At the evGW0@r2SCAN level, Sr2CaPbTe4 (space group P2/m) (+0.5% uniaxial strain along [001]) shows a calculated band gap of 3.05 eV.
At the DFT-HSE06 level, MoZr<sub>4</sub> (space group C2/m) (at the lattice parameters of Ta<sub>4</sub>Mo) shows a density of states within about 0.2 eV of the Fermi level of 0.915 states/eV per atom.
At the SCAN+rVV10 level, Bi<sub>2</sub>Se<sub>3</sub> (space group P2<sub>1</sub>/m) (-4.5% (100) biaxial strain) shows a volume of 29.2 Å³/atom. Measurements on unstrained Bi2Se3 (R-3m) find a volume of 28.38 Å³/atom (diffraction).
According to MACE-MPA-0 (machine-learned potential), ZrTeH<sub>2</sub> (space group R3m) has an elastic constant C44 of 66.99 GPa, a Poisson's ratio (Hill average) of 0.203, a longitudinal speed of sound in a polycrystal of 5.178 km/s, a transverse speed of sound in a polycrystal of 3.160 km/s and an elastic Debye temperature of 431.0 K.
According to r2SCAN+SOC, ZnAg<sub>2</sub>Br<sub>4</sub> (space group I-4) has a mean electron effective mass of 0.29 m_e.
According to DFT-HSE06, Ag<sub>2</sub>LaSrP<sub>2</sub> (space group P-3m1) has a volume of 23.0 Å³/atom.
According to DFT-PBEsol, Sn<sub>7</sub>Ge<sub>3</sub>PbSi (space group P3m1) (under 4.5 GPa pressure) has a lowest optical phonon at the zone centre (negative if imaginary) of 20.64 cm⁻¹.
According to HSE06+D3, AlPGeS (space group P3m1) (at the lattice parameters of AlPSiS) has a lowest optical phonon at the zone centre (negative if imaginary) of 81.28 cm⁻¹.
According to r2SCAN+D3(BJ), CaSeS (space group Cmcm) has a volume of 24.5 Å³/atom.
At the optB88-vdW level, WC-type RuB (+2% (10-10) biaxial strain) shows a volume of 10.6 Å³/atom.
According to DFT-r2SCAN, MgLi<sub>2</sub>GeS<sub>2</sub>Se<sub>2</sub> (space group C2) (remark: without LO-TO splitting) has a highest zone-center phonon frequency of 382 cm-1.
At the r2SCAN+rVV10+SOC level, BeMgGe<sub>2</sub>As<sub>4</sub> (space group I-4) shows a volume of 22.0 Å³/atom.
According to DFT-PBEsol, KNaNb2O6 (space group Pm) has a mean electronic relative permittivity of 5.464 and a long-wavelength refractive index (mean over directions) of 2.338. In experiments on KNaNb2O6 (alloy, Amm2), the electronic permittivity is 4.8 (99% dense, 295 K, oscillator fit to infrared reflectivity and THz spectra). In experiments on Na0.5K0.5NbO3 (alloy, Amm2), the refractive index is 2.247 (film, at 670 nm, in the basal plane, 298 K, waveguide refractometry).
According to DFT-HSE06, Zn<sub>2</sub>MgO<sub>3</sub> (space group P3m1) has a calculated band gap of 2.84 eV. As measured, Zn2MgO3 (alloy, P63mc) has a band gap of 3.99 eV (film, optical transmission).
According to DFT-HSE06, LuLaSbTe (space group R3m) has a density of states within about 0.2 eV of the Fermi level of 0.351 states/eV per atom and a mean Fermi velocity of 7.281 10⁵ m/s.
According to vdW-DF3-opt2, AuKS (space group Cmcm) has a volume of 26.5 Å³/atom. Experiment gives it a volume of 26.89 Å³/atom (diffraction).
According to PBEsol+DMFT, Sr2CuZnO4 (space group P4/mmm) (remark: doubtful: the run may have ended in a false, metastable or unconverged electronic or spin state) has a largest lasting moment of a d shell in the paramagnet of 0.548 μB and a largest instantaneous moment of a d shell of 0.883 μB.
At the HLE16 level, Ga<sub>2</sub>MgSe<sub>4</sub> (space group I-42m) shows a mean electronic relative permittivity of 5.073 and a long-wavelength refractive index (mean over directions) of 2.252.
According to DFT-HSE06, Sc3N2 (space group P-3m1) has a density of states within about 0.2 eV of the Fermi level of 0.259 states/eV per atom, a shear modulus (Hill average) of 85.43 GPa, a Young's modulus (Hill average) of 211.2 GPa, an elastic constant C11 of 321.2 GPa, an elastic constant C12 of 76.58 GPa and an elastic constant C13 of 42.74 GPa.
At the WC level, ordered PbSe<sub>0.5</sub>Te<sub>0.5</sub> (space group Pmm2) shows a formation energy of -0.42 eV/atom.
According to DFT-PBEsol, Al<sub>2</sub>TeS<sub>2</sub> (space group Cc) has a longitudinal speed of sound in a polycrystal of 4.412 km/s, a transverse speed of sound in a polycrystal of 2.535 km/s and an elastic Debye temperature of 291.0 K.
According to WC, cubic CdS (space group F-43m) (+0.5% (110) biaxial strain) has a volume of 24.8 Å³/atom. Experiment gives unstrained CdS (F-43m) a volume of 24.81 Å³/atom (diffraction).
According to DFT-PBEsol, BiGaO3 (space group Cm) (at 9 GPa) has a volume of 11.9 Å³/atom.
At the DFT-PBEsol level, Mg2AsN3 (space group Cmc21) shows a volume of 12.0 Å³/atom.
According to DFT-HSE06, FeCo (space group R-3m) has a volume of 11.8 Å³/atom. As measured, FeCo (Pm-3m) has a volume of 11.66 Å³/atom (diffraction).
According to SevenNet-l3i5+D3(BJ) (machine-learned potential), As<sub>3</sub>SbSe<sub>2</sub>Te<sub>4</sub> (space group R3m) (remark: without LO-TO splitting) has a highest zone-center phonon frequency of 212 cm-1.
At the DFT-r2SCAN level, NbGaSr<sub>2</sub>O<sub>6</sub> (space group I4/m) (remark: doubtful) shows a mean electron effective mass of 1.48 m_e.
At the PET-OMat-S (machine-learned potential) level, Y<sub>2</sub>K<sub>2</sub>SeS<sub>3</sub> (space group Cm) shows a transverse speed of sound in a polycrystal of 2.637 km/s and an elastic Debye temperature of 289.4 K.
According to DFT-r2SCAN, BiNi<sub>4</sub>Dy<sub>4</sub>Sb<sub>3</sub> (space group P-43m) has a volume of 21.5 Å³/atom.
At the DFT-HSE06 level, Hg<sub>2</sub>Cd<sub>4</sub>S<sub>3</sub>Se<sub>3</sub> (space group Cm) shows a calculated band gap of 1.18 eV.
At the HSE06+D3 level, SeAsPO<sub>6</sub>F<sub>2</sub> (space group P3) shows a density of 3.485 g/cm³, a mean distance to the nearest neighbour of 1.633 Å, a lattice constant a of 5.046 Å, a lattice constant c of 6.891 Å, a mean distance from P to its 4 nearest neighbours of 1.523 Å and a mean distance from As to its 4 nearest neighbours of 1.680 Å.
At the HISS+SOC level, SnAl<sub>4</sub>Sb (space group P4/mmm) shows a calculated band gap of 0.00 eV.